DFT results

formula; space group; functional; calculated band gap [eV]; measured
Ca2SbBr; #166; HSE06; 1.54; -
AgIn2Se3I; #8; r2SCAN+rVV10; 0.80; -
Zn2SnS4; #121; DD-RSH-CAM with spin-orbit coupling; 3.38; -
vacancy-ordered double perovskite Cs2ZrBr6; -; HSE06; 3.86; Cs2ZrBr6 (Fm-3m): optical gap = 3.76 eV (nanostructure, UV-visible absorption onset)
MgIn2S4; #121; DD-RSH-CAM with spin-orbit coupling; 3.43; -
CuGa2Te3I; Cm; HSE06; 1.32; -
K2HfBr6; Fm-3m; HSE06; 4.21; -
SrAg2Ge2; #139; r2SCAN; 0.00; -